Zr3O (R-3c), (11-20)-plane biaxial strain: +1%
functional: r²SCAN
cell parameter a: 5.686 Å
c-axis length: 15.74 Å
volumetric mass density: 6.616 g/cc
nearest-neighbor distance averaged over all atoms: 2.271 Å
smallest first-neighbour distance of zirconium: 2.263 Å
longest center-to-vertex distance in the Zr coordination polyhedron: 2.296 Å
measured: unstrained Zr3O (R-3c): a = 5.63, c = 15.592 Å (diffraction)

VAuF6 (R-3), ε_[0001] = +3%, uniaxial
functional: HSE06
cell parameter a: 5.405 Å
c-axis length: 15.41 Å
volumetric mass density: 4.623 g/cc
nearest-neighbor distance averaged over all atoms: 1.870 Å
smallest first-neighbour distance of gold: 2.485 Å
longest center-to-vertex distance in the Au coordination polyhedron: 2.485 Å

SnPb4S2Se3 (R-3m)
functional: HSE06
cell parameter a: 4.284 Å
c-axis length: 52.50 Å
volumetric mass density: 7.453 g/cc
nearest-neighbor distance averaged over all atoms: 3.008 Å

Nb2MoO8 (Cmm2), -2.4% uniaxial strain along [010]
functional: HSE06
cell parameter a: 3.792 Å
cell length b: 19.99 Å
c-axis length: 3.980 Å
volumetric mass density: 4.510 g/cc
mean lateral strain ε_lat: 0.781 %

GeSeTe, sheet
functional: r²SCAN
cell parameter a: 3.708 Å
nearest-neighbor distance averaged over all atoms: 2.656 Å
geometric thickness (center to center of the outermost atoms): 3.256 Å
smallest first-neighbour distance of tellurium: 2.808 Å
longest center-to-vertex distance in the Te coordination polyhedron: 2.808 Å

Li9Mg2CoO3 (P-3m1)
functional: r²SCAN
remark: doubtful: the run may have ended in a false, metastable or unconverged electronic or spin state
cell parameter a: 5.752 Å
c-axis length: 6.796 Å
volumetric mass density: 1.859 g/cc
nearest-neighbor distance averaged over all atoms: 2.149 Å

Ga2Mn2Sc2C (C2/m), under 5 GPa pressure
functional: PBEsol
cell parameter a: 10.26 Å
cell length b: 3.234 Å
c-axis length: 6.873 Å
volumetric mass density: 6.074 g/cc
nearest-neighbor distance averaged over all atoms: 2.115 Å
smallest first-neighbour distance of manganese: 1.813 Å

TeS (P1)
functional: PBEsol
cell parameter a: 4.059 Å
cell length b: 4.194 Å
c-axis length: 10.46 Å
volumetric mass density: 5.059 g/cc
nearest-neighbor distance averaged over all atoms: 2.379 Å
shortest Te–X distance (X any atom): 2.506 Å

SiTe2 (P21/c)
functional: r2SCAN+D3(BJ)
cell parameter a: 6.741 Å
cell length b: 9.160 Å
c-axis length: 6.629 Å
volumetric mass density: 4.657 g/cc
nearest-neighbor distance averaged over all atoms: 2.515 Å
angle between the a and c axes of the conventional cell: 99.25 °
measured: SiTe2 (CdI2 type, P-3m1): density = 4.39 g/cm³ (pycnometry)

In5N2As3 (Imm2)
functional: r²SCAN
cell parameter a: 3.979 Å
cell length b: 20.43 Å
c-axis length: 5.518 Å
volumetric mass density: 6.122 g/cc
nearest-neighbor distance averaged over all atoms: 2.351 Å

Ga2In4Se5S (P3m1), under 6 GPa pressure
functional: HSE06+D3
cell parameter a: 3.776 Å
c-axis length: 23.18 Å
volumetric mass density: 5.951 g/cc
nearest-neighbor distance averaged over all atoms: 2.509 Å
smallest first-neighbour distance of indium: 2.473 Å
longest center-to-vertex distance in the In coordination polyhedron: 2.704 Å

Zn3BeSe2Te2 (Pmm2)
functional: PBEsol
cell parameter a: 4.050 Å
cell length b: 4.064 Å
c-axis length: 11.49 Å
volumetric mass density: 5.431 g/cc
nearest-neighbor distance averaged over all atoms: 2.454 Å

Ca2NbN3 (C2/c), -3% biaxial strain in the (010) plane
functional: r²SCAN
cell parameter a: 5.735 Å
cell length b: 10.87 Å
c-axis length: 11.67 Å
volumetric mass density: 3.937 g/cc
nearest-neighbor distance averaged over all atoms: 2.061 Å
smallest first-neighbour distance of niobium: 1.865 Å

Ni3GeSi2 (Pmm2)
functional: r²SCAN
cell parameter a: 3.099 Å
cell length b: 3.262 Å
c-axis length: 14.11 Å
volumetric mass density: 7.098 g/cc
nearest-neighbor distance averaged over all atoms: 2.323 Å
smallest first-neighbour distance of nickel: 2.290 Å

Pt4NiGa (Cmmm), no spin
functional: PBEsol
cell parameter a: 3.895 Å
cell length b: 11.10 Å
c-axis length: 3.884 Å
volumetric mass density: 17.97 g/cc
nearest-neighbor distance averaged over all atoms: 2.614 Å

MnTa5 (Cmmm)
functional: r²SCAN
cell parameter a: 4.620 Å
cell length b: 13.61 Å
c-axis length: 3.213 Å
volumetric mass density: 15.78 g/cc
nearest-neighbor distance averaged over all atoms: 2.726 Å
smallest first-neighbour distance of tantalum: 2.643 Å